## (010) Ca4PdIn surface [C2/c], film thickness 13.8 Å
HSE results
calculated energy gap: 0.00 eV

## In3Se4 [R-3m], 2D form, 2L
rVV10 results
calculated energy gap: 0.00 eV
experiment: In3Se4 (phase not stated): optical gap 0.55 eV (approximate, self-doped n-type)

## CuP2BiSe6 [R-3], 2D form, 2L
vdW-DF-cx results
calculated energy gap: 1.46 eV
experiment: bulk CuP2BiSe6 (P-31c): band gap 1.2 eV (powder, 295 K, diffuse reflectance)

## Y4ScSb5, (100)-oriented slab, slab thickness ca. 14 Å, Miller indices {310} in the underlying cubic lattice, Lu substitution at the outermost Y positions
rev-vdW-DF2 results
calculated energy gap: 0.00 eV

## PtHg, (110)-oriented slab, roughly 8 Å in thickness, outermost Hg sites occupied by Mn
HSE results
calculated energy gap: 0.00 eV

## (110) Sc3AuGa2 surface [P4/mmm], film thickness 7.2 Å
r²SCAN results
calculated energy gap: 0.00 eV

## (110) AgCd surface [Pm-3m], film thickness 14.1 Å
DFT-LDA results
calculated energy gap: 0.00 eV
experiment: bulk AgCd (Pm-3m): band gap 0 eV (metallic, no gap)

## (10-10) Pd6Cu2Ge surface [P-62m], film thickness 12.5 Å
HSE results
calculated energy gap: 0.00 eV

## HfTiGe [Fmmm]
r²SCAN results
calculated energy gap: 0.00 eV

## ZnPb3Si2 [Pn-3m]
GGA-PBEsol results
calculated energy gap: 0.00 eV

## Zr2TiSn2Se10 [C2/m], sheet, 2 layers
DFT-LDA results
calculated energy gap: 0.19 eV

## Co3PdNi [R3m]
HSE results
calculated energy gap: 0.00 eV

## CaMnRhP2 [I-4m2], (100) surface, 3.9 Å film
MS-B86bl results
remark: doubtful: so small a gap may close between the k-points
calculated energy gap: 0.05 eV

## Ta2Ti3C5 [Immm]
BEEF-vdW results
calculated energy gap: 0.00 eV

## (100) CaZn3Al surface [I4mm], film thickness 8.3 Å
SOGGA results
calculated energy gap: 0.00 eV

## Li3NbO4 [Pmn21]
HSE results
calculated energy gap: 7.12 eV